Compound; Space group; Case; experiment; Method; Mean atomic volume [Å³ per atom]
Cd2 K2 O1 Se2; C2/m, #12; -; -; r2SCAN; 25.4
Al2O3 (alumina); P6_3/mmc, #194; -; Al2O3 (R-3c): volume 8.53 Å³/atom (diffraction); MACE-MPA-0 (machine-learned potential); 9.3
Cu2 Ti3; I4/mmm, #139; at 8 gigapascals; -; r2SCAN; 14.0
Si2 Ta3 Ti1; Fmm2, #42; (001) plane strained biaxially by +0.5%; -; r2SCAN; 15.9
Ba1 Cd1 Mg1 Te3; Cmcm, #63; -; -; r2SCAN; 33.0
Pt1 S3 Se5 V3; P3m1, #156; -; -; r2SCAN+rVV10; 20.1
ordered AgZnAl0.5Ga0.5Te3; P1, #1; -; -; PET-OMAD-S+D3(BJ) (machine-learned potential); 28.3
Mg1 O6 Zn5; P-3m1, #164; at 12 gigapascals; -; r2SCAN+D3(BJ)-ATM; 9.1